Computed values

IrRe₃ [Pm-3m], biaxially strained by -2% in the (001) plane; DFT (PBEsol); cell volume per atom 14.1 Å³ per atom
Cd₄Te₃Se [P-43m]; DFT (r2SCAN); cell volume per atom 33.6 Å³ per atom
Ir3CuAl4 [P2/m]; DFT (PBEsol); cell volume per atom 13.5 Å³ per atom
Al₁₀NiCo₃Ti₂ [Amm2], +1.6% [010] uniaxial strain; DFT (PBEsol); cell volume per atom 13.6 Å³ per atom
Cd₂SrP₂ [P-3m1]; DFT (PBEsol); cell volume per atom 23.2 Å³ per atom
LaNd2SnO [P4/mmm], -2% biaxial strain in the (001) plane; PET-OMat-S (machine-learned potential); cell volume per atom 24.5 Å³ per atom
MnMg₂PN₄ [Fmm2]; hybrid DFT (HSE06); cell volume per atom 11.1 Å³ per atom
Al₄InP₄As [I-4]; DFT-LDA; cell volume per atom 21.3 Å³ per atom
Zn4SSe3 [Amm2], -0.5% uniaxial strain along [010]; DFT (PBEsol); cell volume per atom 21.5 Å³ per atom
AlAgSr [P-62m]; r2SCAN+SOC; cell volume per atom 24.9 Å³ per atom
Sn7Ge4Pb [P3m1]; DFT (r2SCAN); cell volume per atom 31.5 Å³ per atom
GeClBr [C2/m]; rev-vdW-DF2; cell volume per atom 28.2 Å³ per atom
GeSb₄S₇ [P-3m1]; rev-vdW-DF2; cell volume per atom 23.5 Å³ per atom
Sn₄CoPd₂ [C2/m]; DFT (PBEsol); cell volume per atom 19.4 Å³ per atom
NaCuCdS2 [P3m1], at 3 GPa; hybrid DFT (HSE06); cell volume per atom 19.2 Å³ per atom
Ir5Ni3 [I-4m2], -2.4% biaxial strain in the (001) plane; DFT (r2SCAN); cell volume per atom 12.7 Å³ per atom
InScS₂ [P6₃/mmc], biaxially strained by -0.5% in the (10-10) plane; r2SCAN+rVV10+SOC; cell volume per atom 22.0 Å³ per atom
WSb₄ [C2/c]; DFT (PBEsol); cell volume per atom 26.2 Å³ per atom
CuCd₅O₆ [P31m]; DFT (r2SCAN); cell volume per atom 15.5 Å³ per atom
TaCsBr₃ [P6₃/mmc]; DFT (r2SCAN); cell volume per atom 32.0 Å³ per atom
Hf2Zr2Pt3Au [Pmm2]; DFT (r2SCAN); cell volume per atom 19.1 Å³ per atom
NbGaF3 [Pm-3m]; SevenNet-l3i5 (machine-learned potential); cell volume per atom 16.8 Å³ per atom
Al₄Pt₂NiRh [Imm2], -1.6% [010] uniaxial strain; DFT (PBEsol); cell volume per atom 13.4 Å³ per atom
C₈H₄N₂ [P2₁/c]; rVV10; cell volume per atom 10.9 Å³ per atom; vs experiment: volume = 11.77 Å³/atom (293 K, diffraction)